First-principles data

Within r²SCAN, trigonal CaIr2O6 [P-31m] is found to have a formation enthalpy of -1.4 eV per atom. Within r²SCAN, cubic Tm3CdN [Pm-3m] is found to have a formation enthalpy of -1.1 eV per atom. Within PBEsol, tetragonal Hf3Sb [I-4] is found to have a formation enthalpy of -0.4 eV per atom. Within HSE06, orthorhombic LiCaN [Pnma] is found to have a formation enthalpy of -0.6 eV per atom. In the lab, LiCaN (Pnma) shows a formation enthalpy of -217 kJ/mol (powder, high-temperature oxide melt drop solution calorimetry). triclinic PbCu8Si3S12 [P1] was studied in B3LYP, where its formation enthalpy equals -0.5 eV per atom. monoclinic Ti5TaN6 [C2/m] was studied in r²SCAN, where its formation enthalpy equals -1.8 eV per atom. Within r2SCAN+rVV10, tetragonal Zn5SeS4 [I-4m2] is found to have a formation enthalpy of -0.9 eV per atom. Within r²SCAN, monoclinic Mn9Co8Al18As [C2/m] is found to have a formation enthalpy of -0.3 eV per atom. rhombohedral InSb3Te6 [R-3m] was studied in r2SCAN+rVV10, where its formation enthalpy equals -0.2 eV per atom. trigonal SrSn4O9 [P321] was studied in r²SCAN, where its formation enthalpy equals -1.9 eV per atom. orthorhombic Sr2HfS4 [Pbam] was studied in r2SCANh, where its formation enthalpy equals -2.2 eV per atom. Within r2SCAN+rVV10, Sc3PbB [Pm-3m] is found to have a formation enthalpy of -0.6 eV per atom. cubic Cu6MgO8 [Fm-3m] was studied in r²SCAN, where its formation enthalpy equals -1.0 eV per atom. Within r2SCANh, PbHgS [P21/m] is found to have a formation enthalpy of -0.3 eV per atom. tetragonal ScIr2Ga7 [I4/mmm] was studied in r2SCAN+rVV10, where its formation enthalpy equals -0.5 eV per atom. tetragonal Pa2Mo [I4/mmm] was studied in r²SCAN, where its formation enthalpy equals 0.0 eV per atom. Within r²SCAN, Nb5Sn [P-3m1] is found to have a formation enthalpy of -0.1 eV per atom. PbGaO2 [R-3m] was studied in r²SCAN, where its formation enthalpy equals -1.5 eV per atom. Within vdW-DF3-opt2, monoclinic Nb2PdTe6 [C2/m] is found to have a formation enthalpy of -0.4 eV per atom. Within r²SCAN, Mg3Ag4In [R-3m] is found to have a formation enthalpy of -0.2 eV per atom. Within r²SCAN, orthorhombic PdSnSe2 [Pmn21] is found to have a formation enthalpy of -0.4 eV per atom. monoclinic Cu16Cd7SnSi8Se24S8 [Cm] was studied in HSEsol, where its formation enthalpy equals -0.5 eV per atom. Within r2SCANh, cubic Sr24Sn3GeO32 [Pm-3m] is found to have a formation enthalpy of -2.8 eV per atom. Within r²SCAN, Au2O [Pn-3m] is found to have a formation enthalpy of 0.1 eV per atom.